DFT results

MACE-MPA-0+D3(BJ) (machine-learned potential) predicts that post-perovskite Ga2O3 has a ΔE (vs. C2/m phase) of 238.5 meV/atom.
MACE-MPA-0 (machine-learned potential) gives Ca4PdO6 (space group R-3c) a volume per atom of 13.1 Å3/atom.
RPBE gives PtCoAl4 (space group I422) a heat of formation of -0.51 eV per atom.
DFT-PBE predicts that Fe5Co3 (space group Cmmm) has a unit-cell parameter a of 5.673 Å, a unit cell dimension b of 8.026 Å, a unit-cell parameter c of 4.035 Å, a mass density of 8.244 g/cm³ and a nearest-neighbor distance averaged over all atoms of 2.457 Å.
DFT-PBE gives zinc-blende AlP (space group F-43m) (+2.4% biaxial strain in the (110) plane) a volume per atom of 21.7 Å3/atom.
DFT-PBEsol predicts that Tl2CdGeTe4 (space group I-42m) (-2% [001] uniaxial strain) has a volume per atom of 29.9 Å3/atom. When unstrained Tl2CdGeTe4 (I-42m) is measured, the volume is 31.08 Å³/atom (175 K, diffraction).
DFT (LDA) predicts that CrFeCN (space group P3m1) (-0.8% (0001) biaxial strain) has a net spin moment of 0.59 μ_B/atom.
DFT-PBEsol predicts that AlBP2 (space group P3m1) has a heat of formation of -0.20 eV per atom.